LDA+SOC run on rock salt aluminum arsenide (remark: doubtful: it includes the strain energy of another functional's geometry) finished: E_form = -0.26 eV/atom [experiment: AlAs (F-43m): formation enthalpy -27.8 kcal/mol (298 K)]
PBEsol run on S₄WZr, nanosheet finished: density of electronic states g(E) within roughly 0.2 eV on either side of the Fermi level = 0.578 states/eV per atom
PET-OMAD-S (machine-learned potential) run on Cd₂S₃SeZn₂ (No. 156) (remark: without LO-TO splitting) finished: maximum zone-center phonon frequency (no LO-TO splitting) = 326 cm-1
LDA run on PbTiO4 (Cmmm) finished: directionally averaged hole effective mass (harmonic mean) = 1.711 m_0
PBEsol run on Al₂AsIn₂P₃ (No. 25) finished: average volume per atom = 23.4 Å³ per atom
SevenNet-0 (machine-learned potential) run on WC-type tantalum nitride, +1.5% biaxial strain in the (0001) plane, other dimensions held finished: strain energy per atom = 10.54 meV/atom, ⟨σ∥⟩ (tension positive) = 10.01 GPa
PET-OMat-S (machine-learned potential) run on ZrNbNi2 (Pm) (remark: without LO-TO splitting) finished: maximum zone-center phonon frequency (no LO-TO splitting) = 238 cm-1
PET-OMat-S (machine-learned potential) run on Al₈AsPSb₆ (No. 38), +1.8% shear strain between [001] and [100] finished: strain energy per atom = 1.069 meV/atom, τ = 0.702 GPa
PBE+D3 run on wurtzite-derived magnesium germanium nitride, +3% biaxial strain in the (100) plane finished: calculated smallest direct gap = 2.130 eV [experiment: MgGeN2 (Pna21): band gap 4.28 eV (film, optical transmittance)]
LDA (VWN) run on cubic vanadium carbide, -2% biaxial strain in the (001) plane finished: density of electronic states g(E) within roughly 0.2 eV on either side of the Fermi level = 0.542 states/eV per atom, average electron speed at the Fermi level = 4.821 10⁵ m/s
PET-OMAD-S (machine-learned potential) run on AgAu₂In₃ (No. 160) (remark: without LO-TO splitting) finished: maximum zone-center phonon frequency (no LO-TO splitting) = 149 cm-1
PBEsol run on CoMn₂Pd (No. 123) finished: net spin moment = 2.25 Bohr magnetons per atom
HSEsol run on Ba2HfS4 (I4/mmm), +1.5% biaxial strain in the (100) plane finished: calculated smallest direct gap = 1.778 eV
PET-OMat-S (machine-learned potential) run on Co₆Ge₅PtZr (No. 187) finished: E_form = -0.25 eV/atom
EAM (force field) run on AgCo₂Ti (No. 187) finished: lowest zone-center optical phonon frequency (negative if imaginary) = 76.23 cm-1
PBEsol run on PdSb₂Sn (No. 160) finished: lowest zone-center optical phonon frequency (negative if imaginary) = 28.27 cm-1
HSEsol run on C₃Ge₂ (No. 166) finished: calculated VBM–CBM gap = 1.11 eV
vdW-DF-C09 run on O (P3221) (remark: doubtful) finished: electron effective mass = 2.65 m_0
SCAN run on Mn2ReCSn (P4/mmm), +1% biaxial strain in the (001) plane, other dimensions held finished: density of electronic states g(E) within roughly 0.2 eV on either side of the Fermi level = 0.595 states/eV per atom, spin polarization near the Fermi level = -66.61 %, maximum site-projected spin moment = 2.877 μB
PBE run on Cd₄O₄SbY (No. 123), at 5 GPa finished: lowest zone-center optical phonon frequency (negative if imaginary) = 10.09 cm-1
PET-OMAD-S (machine-learned potential) run on TaO2, sheet finished: lowest zone-center optical phonon frequency (negative if imaginary) = 361.9 cm-1
PET-OMat-S (machine-learned potential) run on Ag₂CoCu (No. 25) finished: modulus of rigidity (Hill average) = 31.51 GPa, E_Hill = 86.49 GPa, νH = 0.372, vL (polycrystal) = 4.037 km/s, transverse elastic wave velocity in the polycrystal = 1.821 km/s, θD from elastic constants = 249.1 K
SevenNet-l3i5 (machine-learned potential) run on HfN₃TiV (No. 156) (remark: without LO-TO splitting) finished: maximum zone-center phonon frequency (no LO-TO splitting) = 557 cm-1
rSCAN run on bcc zirconium, at 1.5 GPa finished: density of electronic states g(E) within roughly 0.2 eV on either side of the Fermi level = 1.701 states/eV per atom, average electron speed at the Fermi level = 4.214 10⁵ m/s
PBEsol run on Ir3Rh (C2/m), +1.12% shear strain between [100] and [010] finished: density of electronic states g(E) within roughly 0.2 eV on either side of the Fermi level = 0.973 states/eV per atom, strain energy per atom = 1.067 meV/atom, τ = 2.176 GPa
PBE run on SnGeSi2O8 (Cmm2) (remark: doubtful: it includes the strain energy of another functional's geometry) finished: E_form = -1.98 eV/atom
TPSS run on SeTeV (No. 164) finished: DOS at the Fermi level = 0.163 states/eV per atom, spin polarization near the Fermi level = -56.00 %, maximum site-projected spin moment = 0.889 μB
PBEsol run on CIn₂NTi₄ (No. 164), +3% uniaxial strain along [11-20] finished: average volume per atom = 14.6 Å³ per atom
PBEsol run on Gd2MnFeSi2 (P-4m2) finished: density of electronic states g(E) within roughly 0.2 eV on either side of the Fermi level = 1.030 states/eV per atom, spin polarization near the Fermi level = -42.92 %, maximum site-projected spin moment = 6.875 μB
r2SCAN run on CGeSi₄ (No. 156) (remark: doubtful: it includes the strain energy of another functional's geometry) finished: E_form = 0.30 eV/atom
HSE06@PBE run on BaMg2P2 (P-3m1), +1.5% biaxial strain in the (0001) plane finished: calculated VBM–CBM gap = 1.80 eV
PBEsol run on FeMn3Zn4 (P4/mmm), +3% biaxial strain in the (001) plane, other dimensions held finished: density of electronic states g(E) within roughly 0.2 eV on either side of the Fermi level = 0.670 states/eV per atom, spin polarization near the Fermi level = -44.70 %, maximum site-projected spin moment = 2.892 μB, strain energy per atom = 17.99 meV/atom, ⟨σ∥⟩ (tension positive) = 7.159 GPa